Computed values

formula  symmetry  system  measured  functional  mean atomic volume [Å^3/atom]
1T-zirconium ditelluride  No. 164  -  -  rVV10  31.3
InAl6Sb3As4  No. 12  -  -  LDA  20.4
La2AuZnSi2  No. 187  -  -  LDA  21.8
Pt2Cu5Ag  No. 139  -  -  r2SCAN  13.2
Mg2CdZnTe4  No. 115  +1% biaxial strain in the (110) plane  -  r2SCAN  33.0
PtNiSi  P3m1  -  -  N12  13.0
Ga2AlAs3  No. 156  +1.2% biaxial strain in the (0001) plane  -  PET-OMat-S (machine-learned potential)  24.2
TeO2  P42/mbc  -  TeO2 (P41212): volume 14.66 Å³/atom (diffraction)  rVV10  16.6
LaPdSi  No. 187  +1.2% uniaxial strain along [1-100]  -  HISS+SOC  22.5
lithium aluminum disulfide (LiAlS2)  No. 115  -  -  GAM  19.9
Mg2Rh  No. 164  -  -  PET-OMat-S (machine-learned potential)  16.7
TiWVC3  No. 156  -  -  HSE12s  9.5
Al2AsSb  No. 160  -  -  SG4  25.8
Sc4Nb3VSi4  No. 121  -  -  r2SCAN  18.1
SnPbSe4O12  P-1  -  -  MACE-MPA-0 (machine-learned potential)  16.9
magnesium orthotitanate (Mg2TiO4)  No. 12  -  -  PBEsol  11.6